- ZrTaB4 (space group P6/mmm), 1 + 1 superlattice: GAM average volume per atom 9.2 Å³ per atom
- tin zinc selenide SnZn4Se5 (space group Imm2): r2SCAN average volume per atom 25.1 Å³ per atom
- beryllium cadmium sulfide Be4CdS5 (space group I-4m2): PET-OMAD-S (machine-learned potential) average volume per atom 15.9 Å³ per atom
- SrCaMgAsP (space group Cmc21): LDA average volume per atom 24.1 Å³ per atom
- Sn3SeS5 (space group R3): optPBE-vdW average volume per atom 24.9 Å³ per atom
- Sn2GeSe3 (space group P3m1): SOGGA11 (remark: doubtful) average volume per atom 24.0 Å³ per atom
- Ti4SiO (space group P2/m): vdW-DF2 average volume per atom 15.1 Å³ per atom
- La4Y2SnSiC2 (space group I4/mmm): PBEsol average volume per atom 25.2 Å³ per atom
- In3GaP2Sb2 (space group R3m), +2.4% isotropic strain within the (0001) plane: PBEsol average volume per atom 29.3 Å³ per atom
- ZrNb intermetallic (space group Pm-3m): mBEEF average volume per atom 19.8 Å³ per atom
- gallium nitride GaN: MACE-MPA-0 (machine-learned potential) average volume per atom 11.7 Å³ per atom [observed: volume = 11.52 Å³/atom (diffraction)]
- TiAl4 intermetallic (space group R-3m): r2SCAN average volume per atom 16.3 Å³ per atom
- mercury indium fluoride HgInF5 (space group Cmcm): HSE06 average volume per atom 14.8 Å³ per atom
- iridium gallium germanide Ir4Ga3Ge (space group P4/mmm): r2SCAN average volume per atom 14.0 Å³ per atom
- hafnium niobium titanium nitride HfNb3Ti2N6 (space group P3m1): PBEsol average volume per atom 10.2 Å³ per atom
- lead tin sulfide Pb3SnS4 (space group C2/m): PET-OMat-S (machine-learned potential) average volume per atom 26.5 Å³ per atom
- Pt4SeS3 (space group I-42m): optB88-vdW average volume per atom 20.0 Å³ per atom
- 2H-GaP, +3% isotropic strain within the (11-20) plane: rMS-RPBEl (remark: doubtful: the cell may not be fully relaxed) average volume per atom 21.7 Å³ per atom [observed: unstrained GaP (F-43m): volume = 20.24 Å³/atom (diffraction)]
- Cd2Be2STe3 (space group P3m1): PET-MAD-S 1.6 (machine-learned potential) average volume per atom 26.5 Å³ per atom
- Zr4GaGeC2 (space group P-6m2): MS-B86bl average volume per atom 16.8 Å³ per atom
- LaRu2BGe2 (space group P4/mmm): SOGGA average volume per atom 15.8 Å³ per atom
- KNdSe2 (space group R-3m): HSE06 average volume per atom 31.1 Å³ per atom
- Ba2AgCu intermetallic (space group P4/mmm): PET-MAD-S 1.6 (machine-learned potential) average volume per atom 31.6 Å³ per atom
- MgCdTe2 (space group Cm): HSE06 average volume per atom 34.5 Å³ per atom
- alpha-cristobalite SiO2 (space group P41212), +1% biaxial strain in the (100) plane: HSE06 average volume per atom 15.5 Å³ per atom [observed: unstrained SiO2 (P41212): volume = 14.27 Å³/atom (296 K, diffraction)]
- Ta2MoGa intermetallic (space group P4/mmm): HSEsol average volume per atom 16.2 Å³ per atom
- K3Sc3Te5Se (space group Cm): PBEsol average volume per atom 30.3 Å³ per atom
- ruthenium palladium silicide RuPdSi (space group F-43m): r2SCAN average volume per atom 14.8 Å³ per atom
- scandium gallium aluminum nitride ScGa2AlN4 (space group P3m1), -4.5% isotropic strain within the (0001) plane: PET-OMat-S (machine-learned potential) average volume per atom 11.4 Å³ per atom
- lithium silver gold selenide Li4AgAu3Se4 (space group C2/m): SevenNet-l3i5 (machine-learned potential) average volume per atom 22.5 Å³ per atom
- tungsten silicide W3Si2 (space group P4/mbm): rMS-RPBEl average volume per atom 14.3 Å³ per atom
- calcium platinum selenide Ca2PtSe (space group P4/mmm): TM average volume per atom 25.0 Å³ per atom